Be1 H1 Sb1 Sr1 in No. 156 by r2SCAN meta-GGA → ε_∞ (isotropic average) 8.546, n_∞ (orientational average) 2.923
NaLiIn2O4 in I-4 by DFT (PBEsol) (remark: doubtful: the cell and its end members may not have kept one structure) → E_mix (ref. NaInO2 and LiInO2, both I-42d) 19.80 meV per atom
Cs5 Cu1 Sb2 in No. 166 by HSE06 hybrid DFT → cell volume per atom 45.5 Å³ per atom
B2 VRu in Pm-3m by DFT (PBEsol) → cell volume per atom 13.1 Å³ per atom [measured: volume 13.37 Å³/atom (diffraction)]
Lu2 Ni1 Zn1 in No. 38 by MS-B86bl → cell volume per atom 19.9 Å³ per atom
RbNa2Sc3Se6 in Cm by r2SCAN meta-GGA (remark: without LO-TO splitting) → maximum zone-center phonon frequency (no LO-TO splitting) 289 cm^-1
Hg2 S1 Se3 Si1 in No. 1 by DFT (PBEsol) → electron band mass 0.12 m0
Ca1 La1 P1 Te1 in No. 160 by DFT (PBEsol) → elastic Debye temperature θ_D 280.0 K
Au1 I3 Rb4 in No. 65, at 2 GPa by DFT-LDA → theoretical minimum vertical band gap 3.339 eV
Se3 Sn5 Te2 in No. 12 by r2SCAN meta-GGA → enthalpy of formation -0.34 eV/atom
Ag1 Y1 Zn4 in No. 216 by DFT (PBEsol) → enthalpy of formation -0.21 eV/atom
Ge5 Ir6 Pb1 in No. 155 by SevenNet-0 (machine-learned potential) → Voigt–Reuss–Hill shear modulus 27.57 GPa, aggregate Young's modulus Y (VRH) 77.94 GPa, ω_max(Γ) of the simulation cell 193.6 cm^-1, E_mix (ref. IrPb and IrGe, both P63/mmc) -77.62 meV per atom, Poisson's ratio ν_H in the Hill approximation 0.414, polycrystalline longitudinal sound velocity 3.625 km s⁻¹
Ba1 S4 Sn1 Sr1 in No. 40 by DFT (PBEsol) → ε_∞ (isotropic average) 5.424, n_∞ (orientational average) 2.329
Ni1 Se2 in No. 164, -1.2% biaxial strain in the (0001) plane by r²SCAN+D3(BJ) → min. optical phonon freq. at Γ (imag. as negative) 143.3 cm^-1
Ag1 K3 O2 Rb2 Te1 in No. 25, +3% biaxial strain in the (100) plane by PBEsol+D3(BJ) → theoretical minimum vertical band gap 1.385 eV
In1 Pt2 Sb1 Ti2 in No. 122 by DFT (PBEsol) (remark: doubtful) → ε(0) 26.5
Mg2Os2P in P4/mbm by vdW-DF-cx (remark: doubtful: it includes the strain energy of another functional's geometry) → enthalpy of formation -0.15 eV/atom
Pb2CdSn3Se6 in C2/m by DFT (PBEsol) → min. optical phonon freq. at Γ (imag. as negative) 24.12 cm^-1
Co1 S1 Sb1 in No. 31, on the lattice of CoAsS by HSE12s (remark: doubtful) → theoretical band gap 0.81 eV [measured: Co1 S1 Sb1 (Pbca): band gap 0.69 eV (undoped, from high-temperature resistivity, Arrhenius fit of resistivity)]
Ga1 Rh1 Sr1 in No. 129, +0.75% biaxial strain in the (001) plane by r²SCAN+SOC → average DOS within approximately ±0.2 eV of the Fermi level 0.224 states/eV per atom, strain energy per atom 0.899 meV per atom, mean in-plane stress σ_∥ (positive = tensile) 0.955 GPa
S4 Si1 Sn1 in No. 82 by PET-OMAD-S (machine-learned potential) → cell volume per atom 24.8 Å³ per atom
Hg1 Pb2 S2 Se1 in No. 1 by HSE06 hybrid DFT → ω_max(Γ) of the simulation cell 268.7 cm^-1
Mg2 Pd1 Pt1 Si4 Sr2 in No. 21 by DFT-LDA (remark: doubtful: it includes the strain energy of another functional's geometry) → E_mix (ref. SrMgPdSi2 and SrMgPtSi2, both I-4m2) -0.711 meV per atom
Ir3 V1 Y2 in No. 166 by PET-OMat-S (machine-learned potential) → enthalpy of formation -0.79 eV/atom
Hf3CN2 in Immm by MACE-MPA-0 (machine-learned potential) → enthalpy of formation -1.62 eV/atom
As4 Ga1 In4 P1 in No. 44 by r2SCAN meta-GGA → ρ_calc 5.348 g/cc, mean nearest-neighbour distance 2.546 angstrom, unit cell dimension a 4.216 angstrom, unit cell dimension b 21.20 angstrom, unit-cell parameter c 5.974 angstrom, mean Ga–neighbor distance (4 nearest neighbors) 2.463 angstrom
Cr1 Mo3 Ta1 Zr1 in No. 160, on the lattice of HfZrCrMo3 by MS-PBEl (remark: doubtful: the average over energy may be far from the value at the Fermi level itself, and can even change the other way) → average DOS within approximately ±0.2 eV of the Fermi level 0.614 states/eV per atom
Al1 N3 P1 Sb3 in No. 156 by HSE06 hybrid DFT → theoretical minimum vertical band gap 0.684 eV
Ag1 Ca1 I1 S1 in No. 166 by DFT-LDA → electron band mass 0.31 m0
Cd3 Se2 Te3 Zn2 in No. 160 by DFT (PBEsol) → elastic stiffness c13 32.10 GPa, elastic stiffness c33 84.17 GPa, elastic stiffness c44 15.44 GPa, Poisson's ratio ν_H in the Hill approximation 0.335, polycrystalline longitudinal sound velocity 3.555 km s⁻¹, shear sound speed (polycrystalline) 1.772 km s⁻¹
C1 Ge1 Si6 in No. 160, +2.4% uniaxial strain along [1-100] by HSEsol → cell volume per atom 18.0 Å³ per atom
Ag1 Mg1 Na1 S4 Sn1 in No. 82 by DFT (PBEsol) → cell volume per atom 24.4 Å³ per atom